At the DFT-r2SCAN level, rock-salt zirconium monoxide shows an a-axis length of 4.574 Å, a calculated density of 7.442 g cm⁻³, a mean nearest-neighbour distance of 2.287 Å and a mean bond length at the O site for 6-fold coordination of 2.287 Å. In experiments on ZrO (Fm-3m), a = 4.62 Å (diffraction).
According to DFT-r2SCAN, KBa2TaO5 (Immm) (remark: doubtful) has an electron effective mass of 1.55 m_0.
At the PBEsol+DMFT level, TiPt4Al (Cmmm) (+2% equibiaxial strain in (001)) shows a calculated VBM–CBM gap of 0.00 eV.
At the DFT-r2SCAN level, CoNiCuSn2 (P3m1) (-1% biaxial strain in the (11-20) plane) shows a lowest q = 0 optical phonon frequency ν_opt (minus sign if imaginary) of 106.9 cm^-1.
According to DFT-PBEsol, Cs2NiBr5 (I4mm) (remark: without LO-TO splitting) has an ω_max(Γ) of 282 cm^-1.
According to DFT-PBEsol, CrFeCoGaC (Pmmm) has a volume of 10.5 A^3/atom.
According to DFT-PBEsol, Ti2VCN2 (Cm) has a lowest q = 0 optical phonon frequency ν_opt (minus sign if imaginary) of 203.2 cm^-1.
According to HSE12, BaSrZn2In2 (P-3m1) has a volume of 29.4 A^3/atom.
According to DD-r2SCANH, Hf4Au4InGa3 (P-43m) has a calculated VBM–CBM gap of 0.82 eV.
At the DFT-PBEsol level, Ba2STe (R-3m) shows a lowest q = 0 optical phonon frequency ν_opt (minus sign if imaginary) of 71.71 cm^-1, an average lattice thermal conductivity at 300 K of 2.886 W/(m·K), an in-plane (⊥ c) lattice thermal conductivity at 300 K of 2.660 W/(m·K), a lattice thermal conductivity parallel to c (300 K) of 3.340 W/(m·K) and a directionally averaged lattice thermal conductivity at 300 K without isotope scattering of 2.913 W/(m·K).
According to MGGAC, MgSn2S2Se (I4/mmm) (on the lattice of MgPb2S2Se) has a photon energy at which the absorption coefficient reaches 10 μm⁻¹ of 1.970 eV, a reflectance at 589 nm of 39.21 %, a RI at 589 nm of 4.218, an Im(ñ) at 589 nm of 0.726, a RI at 193 nm of 1.671 and an Im(ñ) at 193 nm of 1.617.
At the DFT-r2SCAN level, Sc2GaC (P63/mmc) shows an electronic DOS in a window of about ±0.2 eV centered on the Fermi energy of 0.574 states/eV per atom.